First-principles data

low quartz (SiO2), (0001) surface plane, film thickness 9.1 Å by r2SCAN+D3(BJ) -> E_vac − E_CBM 4.4 eV; vs experimental value: SiO2 (amorphous): electron affinity 0.9 eV (298 K)
BiSeCl in Pnma, (001) surface, 7.5 Å film by HSE06@PBE -> E_vac − E_CBM 3.8 eV
trigonal MgCdSSe in #156, (11-20) surface plane, film thickness 8.3 Å by RPBE+D3 -> E_vac − E_CBM 3.7 eV
GaAlN2, (100) film, about 10 Å thick ({11-20} on the underlying hexagonal axes), with Sc for the outermost Al by DFT (PBEsol) -> E_vac − E_CBM 2.0 eV
δ-GaSe in #186, two-dimensional crystal, 1 ML by HSE06+D3(BJ) -> E_vac − E_CBM 3.4 eV; vs experimental value: GaSe (phase not stated): electron affinity 3.35 eV
CrSBr in Pmmn, sheet, 2 layers by DFT (LDA) -> E_vac − E_CBM 5.6 eV
GeSi2 in P3m1, (11-20) surface, 7.9 Å film, hydrogen-capped by DFT (LDA) -> E_vac − E_CBM 3.6 eV
In2SeS in Pmn21, (100) surface, 4.1 Å film by DFT (PBE) -> E_vac − E_CBM 4.5 eV
orthorhombic TaNbO5 (tantalum niobium oxide) in #31, (100) surface plane, film thickness 9.6 Å by PBE+rVV10L -> E_vac − E_CBM 4.2 eV
trigonal InGaN2 (indium gallium nitride) in #156, (11-20) surface plane, film thickness 5.0 Å by DFT (LDA) -> E_vac − E_CBM 5.0 eV
zinc-blende AlP in #216, (110) surface plane, film thickness 5.8 Å by DFT (PBEsol) -> E_vac − E_CBM 5.3 eV
AlCl3 (aluminum chloride), Ge at the Al position (Ge(Al)) in a sheet, 12.5% Ge-doped by DFT (PBEsol) -> E_vac − E_CBM 6.0 eV
monoclinic Bi2InSbS2Te4 in #6, two-dimensional crystal, 3 layers thick by r2SCAN+D4 (remark: doubtful) -> E_vac − E_CBM 4.4 eV
trigonal SnSSe in #156, two-dimensional crystal, 2 layers thick by BLYP+D3 -> E_vac − E_CBM 5.4 eV
ZrSn2S6 (zirconium tin sulfide), two-dimensional crystal by DFT (PBE) -> E_vac − E_CBM 5.7 eV
rhombohedral InSe (indium selenide) in #160, two-dimensional crystal, 2 layers thick by PBE+D3(BJ) -> E_vac − E_CBM 4.5 eV; vs experimental value: InSe (layered, R3m): electron affinity 4.45 eV (few layers)
Cs2AuCuO2 in C2/m, (010) surface, 5.8 Å film by DFT (PBEsol) -> E_vac − E_CBM 1.2 eV
zinc-blende GaP in F-43m, (110) surface, 7.8 Å film by WC -> E_vac − E_CBM 4.1 eV; vs experimental value: electron affinity 3.45 eV (single crystal, (110) face, cleaved surface, approximate preliminary value, photoemission)
trigonal In3PSb2 in #156, (11-20) surface plane, film thickness 6.8 Å by DFT (PBE) -> E_vac − E_CBM 4.3 eV
trigonal InAlAsSb in #156, (11-20) surface plane, film thickness 6.5 Å by DFT (PBEsol) -> E_vac − E_CBM 4.4 eV
trigonal GaAlP2 (gallium aluminum phosphide) in #156, (11-20) surface plane, film thickness 3.9 Å by HSE06@PBE -> E_vac − E_CBM 3.5 eV
Si3H, two-dimensional crystal, F substituted for the outermost H atoms by DFT (PBE) -> E_vac − E_CBM 5.7 eV
Sc2SeTeS, sheet by DFT (PBEsol) (remark: doubtful) -> E_vac − E_CBM 5.1 eV
orthorhombic TiGeO4 in #65, (100) surface plane, film thickness 12.8 Å by B3LYP -> E_vac − E_CBM 5.4 eV